Crystal	Symmetry	Case	Theory	Result	experiment
In4 Pd1 Pt3	Im-3m, #229	uniaxial strain ε = +0.75% along [110]	r²SCAN	density 13.55 g/cm³; mean distance to the closest neighbouring atom 2.837 angstrom; shortest In nearest-neighbour distance 2.837 angstrom; longest In bond length in the first coordination shell 2.843 angstrom; strain averaged over the two transverse directions -0.328 %	-
Mo1 S3	Cmcm, #63	-	rVV10	density 3.543 g/cm³; mean distance to the closest neighbouring atom 2.253 angstrom; cell length a 4.321 angstrom; b-axis length 17.89 angstrom; unit cell dimension c 4.658 angstrom; first-shell ⟨d⟩ at the S site 2.328 angstrom	-
Ti5TaFe6	Immm	-	GGA-PBEsol	density 8.283 g/cm³; mean distance to the closest neighbouring atom 2.522 angstrom; cell length a 4.146 angstrom; b-axis length 5.867 angstrom; unit cell dimension c 12.45 angstrom; average Ta-site bond length (8 nearest neighbors) 2.549 angstrom	-
cubic LaCoO3	Pm-3m	-	r²SCAN	density 7.365 g/cm³; mean distance to the closest neighbouring atom 2.064 angstrom; cell length a 3.813 angstrom; average Co-site bond length (6 nearest neighbors) 1.906 angstrom	a = 3.82 Å (diffraction); LaCoO3 (R-3c): density 7280 kg/m³ (298 K, from lattice constants)
Hf1 Ir4 Ti1 Zn2	I-4m2, #119	-	r²SCAN	density 15.76 g/cm³; mean distance to the closest neighbouring atom 2.659 angstrom; cell length a 6.169 angstrom; unit cell dimension c 12.47 angstrom	-
Al1 Sc1 Sn1 Zn1	Pmmm, #47	-	r²SCAN	density 5.713 g/cm³; mean distance to the closest neighbouring atom 2.965 angstrom; cell length a 4.176 angstrom; b-axis length 4.211 angstrom; unit cell dimension c 4.233 angstrom; average Zn-site bond length (12 nearest neighbors) 2.974 angstrom	-
Cl6 Cs2 Ga1 Tl1	P4/mmm, #123	-	r²SCAN	density 3.984 g/cm³; mean distance to the closest neighbouring atom 2.803 angstrom; cell length a 5.471 angstrom; unit cell dimension c 10.48 angstrom; average Ga-site bond length (6 nearest neighbors) 2.580 angstrom	-
Ge1 Pt4	P-1, #2	-	GGA-PBEsol	density 18.79 g/cm³; mean distance to the closest neighbouring atom 2.521 angstrom; cell length a 5.349 angstrom; b-axis length 5.436 angstrom; unit cell dimension c 6.450 angstrom; average Pt-site bond length (12 nearest neighbors) 2.800 angstrom	-
Ga5Al3N6As2	Cm	-	r²SCAN	density 5.131 g/cm³; mean distance to the closest neighbouring atom 1.995 angstrom; cell length a 11.08 angstrom; b-axis length 3.353 angstrom; unit cell dimension c 11.77 angstrom; ∠(a, c) of the conventional cell 100.8 deg	-
Cd2 Hg1 Te5 Zn2	I-4m2, #119	-	GGA-PBEsol	density 6.263 g/cm³; mean distance to the closest neighbouring atom 2.711 angstrom; cell length a 4.465 angstrom; average Cd-site bond length (4 nearest neighbors) 2.798 angstrom	-
IrBiS	P213	-3.6% uniaxial strain along [001]	HSE	density 12.66 g/cm³; mean distance to the closest neighbouring atom 2.467 angstrom; shortest S nearest-neighbour distance 2.401 angstrom; longest S bond length in the first coordination shell 2.600 angstrom; strain averaged over the two transverse directions 0.779 %	unstrained IrBiS (pyrite type, P213): density 12.41 g/cm³ (298 K, ordered, X-ray density)
C1 O5 Pu1 Rb1	P63/mmc, #194	-	GGA-PBEsol	density 5.769 g/cm³; mean distance to the closest neighbouring atom 1.703 angstrom; cell length a 5.059 angstrom; unit cell dimension c 10.95 angstrom; average Rb-site bond length (12 nearest neighbors) 3.127 angstrom	-
As1 Cs1 Na2 O4	I-42m, #121	-	HSE	density 3.875 g/cm³; mean distance to the closest neighbouring atom 2.033 angstrom; cell length a 5.887 angstrom; average Na-site bond length (4 nearest neighbors) 2.401 angstrom	-
C4 Cl6	C2/m, #12	-	r²SCAN+D3(BJ)	density 1.698 g/cm³; mean distance to the closest neighbouring atom 1.600 angstrom; unit cell dimension c 5.681 angstrom; first-shell ⟨d⟩ at the Cl site 1.786 angstrom	-
In3 Ni2 Zr1	P6/mmm, #191	-	r²SCAN	density 8.309 g/cm³; mean distance to the closest neighbouring atom 2.709 angstrom; cell length a 5.581 angstrom; unit cell dimension c 4.098 angstrom; average In-site bond length (8 nearest neighbors) 2.698 angstrom	-
Sr3HfSnO7	I4mm	-	r²SCAN	density 6.432 g/cm³; mean distance to the closest neighbouring atom 2.173 angstrom; cell length a 4.088 angstrom; unit cell dimension c 20.77 angstrom; first-shell ⟨d⟩ at the Sr site 2.813 angstrom	-